Measurements on Nb2O6Pb (R3m) find a volume of 13.62 Å³/atom (diffraction). Nb2O6Pb (C2/m) was studied in r²SCAN+rVV10, where its volume equals 14.7 Å³ per atom. Within r2SCAN, As2K3Na6P (Immm) (+3% biaxial (010) strain at constant perpendicular cell length) is found to have a lowest optical phonon at the zone centre (negative if imaginary) of 38.37 cm⁻¹. LiNO2 (Amm2) was studied in vdW-DF3-opt2, where its volume equals 12.2 Å³ per atom. Rh2CuV (Fm-3m) (on the lattice of Rh2CuPb) was studied in vdW-DF-cx, where its mean Fermi velocity equals 2.167 10⁵ m/s. Within r2SCAN, C4Ti2VW (R3m) is found to have a calculated band gap of 0.00 eV. Within r2SCAN, Al3CoRu2 (P4/mmm) is found to have a calculated band gap of 0.00 eV. Within r2SCAN, CdLu3N (Pm-3m) (remark: without LO-TO splitting) is found to have a top optical phonon of 378 cm⁻¹. CuPt3 (I4/mmm) was studied in LDA, where its energy of formation equals -0.07 eV per atom. Experiment gives Pt2V (Immm) a formation enthalpy of -111.6 kJ/mol (direct synthesis calorimetry at 1473 K). Pt2V (Cmcm) was studied in LDA (remark: doubtful: it includes the strain energy of another functional's geometry), where its energy of formation equals -0.52 eV per atom. Within CHGNet 0.3.0 (machine-learned potential), KLiCu2Br4 (I222) (+1% uniaxial strain along [010]) is found to have a lowest optical phonon at the zone centre (negative if imaginary) of -34.26 cm⁻¹. AsIMg2 (R3m) was studied in PBEsol, where its lowest optical phonon at the zone centre (negative if imaginary) equals 35.89 cm⁻¹. ordered MgSi0.5Ge0.5O3 (C2/m) was studied in HSE06 (remark: doubtful: it includes the strain energy of another functional's geometry), where its energy of mixing from MgSiO3 and MgGeO3 in the Cmcm structure equals 9.599 meV/atom.